[spin-polarised G0W0 from r²SCAN] Cu2O3 (space group R-3c), start: r²SCAN: E(lowest empty d) − E_CBM (G0W0, r2SCAN starting point) = 0.00 eV
[r²SCAN+rVV10] AcSeF (space group P4/nmm): enthalpy of formation = -3.4 eV per atom
[HSE06] ordered KTa0.75Nb0.25O3 (space group Im-3m): calculated minimum vertical gap between the valence and conduction bands = 3.39 eV
[HSE06] CoF2 (space group P-3m1): calculated energy gap = 5.0 eV
[r²SCAN+U] Ca2Mn2AsF5 (space group I4mm): volumetric mass density = 3.81 g cm⁻³
[r2SCAN] Ra(N3)2 (space group C2/c): average volume per atom = 18 Å³/atom
[r²SCAN+rVV10] BiBeCl5 (space group C2/c): energy relative to competing phases = 27 meV per atom
[r²SCAN+U] LuMn2O5 (space group Pbam): maximum atomic magnetic moment μ_max = 3.27 Bohr magnetons, saturation magnetization = 0.00 T, E(lowest non-FM order) − E(FM) = -8 meV per magnetic atom
[r²SCAN+U] LiMnCl4 (space group Fdd2): degree of spin polarisation of a current flowing in the best direction = 0.0 %, max. AM spin splitting = 0.00 eV, avg. altermagnetic splitting ΔE_avg = 0.000 eV, E(lowest non-altermagnetic order) − E(lowest altermagnetic order) = -17.5 meV per magnetic atom
[r2SCAN] ReNiIr (space group P21/m): enthalpy of formation = -0.2 eV per atom
[r²SCAN+rVV10] Li2UF8 (space group P-1), without spin polarization: rigidity modulus = 18 GPa, Young modulus = 46 GPa
[PBE] NdAu2In (space group Fm-3m), without spin polarization: average volume per atom = 23 Å³/atom [measured: NdAu2In (Fm-3m): volume 21.71 Å³/atom (diffraction)]
[r2SCAN] Sc4Ni3Ge4 (space group C2/m): enthalpy of formation = -0.8 eV per atom
[HSEsol] Li2BaSiSe4 (space group I-42m): calculated minimum vertical gap between the valence and conduction bands = 2.71 eV, volumetric mass density = 4.22 g cm⁻³, energy relative to competing phases = -19 meV per atom [measured: band gap 2.47 eV (tetragonal), density 4.16 g/cm³ (tetragonal, calculated from X-ray cell)]
[r²SCAN+rVV10] RbPt2Sb2 (space group I4/mmm): average volume per atom = 27 Å³/atom
[HSE06] RhSbSe (space group Pmn21): calculated minimum vertical gap between the valence and conduction bands = 1.26 eV
[r2SCAN] Li5InO4 (space group C2/m): total magnetic moment per atom = 0.0 μB/atom
[PBE] CrVO3 (space group R3c): maximum atomic magnetic moment μ_max = 2.48 Bohr magnetons, saturation magnetization = 1.15 T
[r2SCAN] Re2Os5B4 (space group R-3m): average volume per atom = 11 Å³/atom
[r2SCAN] LiNi4O8 (space group Cm): volumetric mass density = 5.20 g cm⁻³, energy relative to competing phases = 71 meV per atom, cohesive energy Ec = 4.37 eV per atom
[PBE] BaGeF6 (barium hexafluorogermanate) (space group R-3m): enthalpy of formation = -2.9 eV per atom
[r²SCAN+U] Li5Fe3Si2O10 (space group C2): enthalpy of formation = -2.3 eV per atom
[r2SCAN] Ga2Te5 (digallium pentatelluride) (space group I4/m): average volume per atom = 33 Å³/atom
[PBE] CaSn2F6 (space group Pmn21): average volume per atom = 25 Å³/atom [measured: CaSn2F6 (P-1): volume 16.73 Å³/atom (diffraction)]